DFT results

According to HSE06, the (001) surface plane of monoclinic HfS$_3$ [P2$_1$/m] (terminated by 2 S over Hf, from the bulk band edges) has an ionization energy of 6.56 eV. At the HSE06 level, the (11-1) surface plane of monoclinic Cu$_2$Ga$_2$Te$_3$Se [C2] (terminated by GaTe over CuTe, from the bulk band edges) shows an ionization energy of 5.29 eV. According to HSE06, the (10-12) surface plane of trigonal BaMg$_5$Bi$_4$ [P-3m1] (terminated by Mg over Mg and Bi, from the bulk band edges) has an ionization energy of 3.76 eV. According to r2SCAN+rVV10, the (11-2) surface plane of monoclinic C$_{10}$H$_8$Br$_4$CdN$_2$ [P2$_1$/c] (terminated by Br (out of HBr$_2$) over Cd, HBr$_2$ and N, from the bulk band edges) has an ionization energy of 6.78 eV. According to r²SCAN, the (10-2) surface plane of monoclinic AgPO$_3$ [P2$_1$/c] (terminated by O over O and AgO, from the bulk band edges) has an ionization energy of 6.89 eV. According to r²SCAN, the (101) surface plane of tetragonal KNaNdNbO$_5$ [P4/nmm] (terminated by half a plane of Na over half a plane of Na and 2 O, from the bulk band edges) (remark: 4f levels left out) has an ionization energy of 4.45 eV. At the r²SCAN level, the (001) surface of Ba(OH)Br [Pnma] (ending in Br over BaH, from the bulk band edges) shows an ionization energy of 6.40 eV. At the HSE06 level, the (01-12) surface of CdS [R3m] (ending in half a plane of Cd over S, from the bulk band edges) shows an ionization energy of 6.91 eV. In experiments on CdS (P63mc), the ionisation energy is 7.26 eV (photoemission).